Calculated properties

crystal, symmetry, case, observed, theory, remark, result
monoclinic sodium calcium chloride (Na2CaCl4), "C2/m, No. 12", -, -, GGA-PBEsol, doubtful, hole mass (harmonic mean over directions) 3.580 m_e
monoclinic Sc2MoAl2Ga intermetallic, "C2/m, No. 12", "+5.4% shear, axes [010] and [100]", -, HSE, -, density of states within about 0.2 eV of the Fermi level 0.518 states/eV per atom; energy relative to the unstrained cell 14.28 meV/atom; shear stress 4.773 GPa
rhombohedral nickel carbide, -, -, -, DFT-LDA, -, density of states within about 0.2 eV of the Fermi level 0.641 states/eV per atom
orthorhombic FeZn2 intermetallic, "Cmcm, No. 63", -, -, SevenNet-0 (machine-learned potential), doubtful: it relaxed to a cell whose proportions differ from the given one's by over 8%, bulk modulus 104 GPa
tetragonal Rb2TeO2F4, "I4/m, No. 87", -, -, r²SCAN+D3(BJ), -, volume 18.3 Å³ per atom
rhombohedral In4Al3P4Bi3, "R3m, No. 160", -, -, GGA-PBEsol, -, bulk modulus 53 GPa
Ca3MgO, Pm-3m, -, -, AM05, -, bulk modulus 45 GPa
rhombohedral copper tin antimonide (Cu2SnSb), "R-3m, No. 166", -, -, HSE, -, volume 19.9 Å³ per atom
rhombohedral Ge4Te3Se, "R3m, No. 160", -, -, DFT-LDA, -, volume 24.6 Å³ per atom
tetragonal VAgZn2 intermetallic, "P4/mmm, No. 123", -, -, GGA-PBEsol, -, density of states within about 0.2 eV of the Fermi level 0.574 states/eV per atom; mean Fermi velocity 4.144 10⁵ m/s; shear modulus (Hill average) 49.90 GPa; Young's modulus (Hill average) 133.4 GPa; elastic constant C11 234.9 GPa; elastic constant C12 64.59 GPa
calcium metagermanate perovskite, "Pnma, No. 62", -0.5% [001] uniaxial strain, "CaGeO3 (orthorhombic GdFeO3-type perovskite, Pnma): a = 5.261, b = 5.27, c = 7.447 Å (single crystal, 300 K, Pbnm setting, single-crystal X-ray diffraction, on the paper's own axes); unstrained CaGeO3 (perovskite, Pnma): density 5.17 g/cm³", r²SCAN, -, lattice constant a 5.291 Å; lattice constant b 7.462 Å; lattice constant c 5.235 Å; density 5.165 g/cm³; mean distance to the nearest neighbour 1.983 Å; shortest distance from O to its first shell of neighbours 1.898 Å
monoclinic AlGa3GeSb2Te, "Cm, No. 8", -, -, MACE-MPA-0 (machine-learned potential), -, bulk modulus 48 GPa
rhombohedral tellurium disulfide (TeS2), "R-3m, No. 166", +1.2% [11-20] uniaxial strain, -, HSE06+D3, -, "calculated smallest direct gap 1.077 eV; energy relative to the unstrained cell 1.036 meV/atom; uniaxial stress, positive in tension 1.094 GPa"
tetragonal CdY2Ag intermetallic, "P4/mmm, No. 123", (001)-plane biaxial strain: +1.2%, -, HISS, without LO-TO splitting, highest zone-center phonon frequency 152 cm⁻¹
tetragonal MgMnNi4Au2N2, "I4/mmm, No. 139", -3% biaxial (100) strain at constant perpendicular cell length, -, HSE, not the ground state, density of states within about 0.2 eV of the Fermi level 0.139 states/eV per atom; spin polarisation near the Fermi level -16.25 %; largest spin moment on one atom 3.378 μB
tetragonal Ag2CdSiSe4, "I-42m, No. 121", -, -, GGA-PBEsol, -, bulk modulus 58 GPa
monoclinic barium niobium oxide (Ba2Nb2O7), "C2/m, No. 12", +1.5% [010] uniaxial strain, -, DFT-LDA, -, "energy relative to the unstrained cell 0.149 meV/atom; uniaxial stress, positive in tension 0.174 GPa"
SrPb5Se6, C2/m, -, -, PET-OMat-S (machine-learned potential), without LO-TO splitting, highest zone-center phonon frequency 140 cm⁻¹
orthorhombic Zr2AuCu intermetallic, "Cmmm, No. 65", -, -, DFT-LDA, -, calculated band gap 0.00 eV
hexagonal HfCuIn intermetallic, "P63/mmc, No. 194", -, -, r²SCAN+SOC, -, calculated band gap 0.00 eV
orthorhombic strontium zinc oxide (SrZnO2), "Cmcm, No. 63", constrained to the BaZnO2 lattice, -, HSE, -, mean distance to the nearest neighbour 2.199 Å; mean distance from the Sr site to its 6 nearest neighbours 2.719 Å
cubic CdRhNiHg intermetallic, "F-43m, No. 216", constrained to the CdRhNiIn lattice, -, GGA-PBEsol, -, lowest optical phonon at the zone centre (negative if imaginary) 136.7 cm⁻¹
rhombohedral barium calcium fluoride (BaCaF2), "R-3m, No. 166", -, -, GGA-PBEsol, -, bulk modulus 41 GPa
rhombohedral cadmium zinc sulfide (CdZn6S7), "R3m, No. 160", "+3.6% shear, axes [11-20] and [0001]", -, HSE, -, mean distance to the nearest neighbour 2.358 Å; shortest distance from S to its first shell of neighbours 2.342 Å; longest distance from S to its first shell of neighbours 2.535 Å
rhombohedral strontium silver lead chloride (SrAg2PbCl6), "R-3, No. 148", +1.5% [1-100] uniaxial strain, -, GGA-PBEsol, -, volume 28.3 Å³ per atom
NiCo3, Pm-3m, -, -, r²SCAN, -, density of states within about 0.2 eV of the Fermi level 0.747 states/eV per atom; mean Fermi velocity 3.902 10⁵ m/s; spin polarisation near the Fermi level -67.98 %; largest spin moment on one atom 1.958 μB
Sn2Ge3Si3, Cm, -, -, GGA-PBEsol, -, longitudinal speed of sound in a polycrystal 5.179 km/s; transverse speed of sound in a polycrystal 3.040 km/s; elastic Debye temperature 346.4 K
monoclinic MgCd2PClI2, "Pm, No. 6", -, -, r²SCAN, -, static dielectric constant 7.8
Zr2InC, R3m, on the lattice of Nb2InC, -, GGA-PBEsol, -, "density of states within about 0.2 eV of the Fermi level 0.371 states/eV per atom; mean Fermi velocity 4.301 10⁵ m/s; Drude plasma energy (mean over directions) 3.899 eV; Drude plasma energy (in the basal plane) 4.612 eV; Drude plasma energy (along c) 1.756 eV; resistivity times mean free path, ρλ (mean over directions) 19.02 10⁻¹⁶ Ω m²"
CaWS4, I41/a, -, -, GGA-PBEsol, -, bulk modulus 42 GPa
zinc-blende HgSe, F-43m, -3% biaxial strain in the (111) plane, unstrained HgSe (F-43m): volume 28.15 Å³/atom (diffraction), WC, -, volume 28.2 Å³ per atom
orthorhombic cobalt phosphoselenide (CoPSe), "Pmn21, No. 31", -, -, r²SCAN, -, density of states within about 0.2 eV of the Fermi level 0.040 states/eV per atom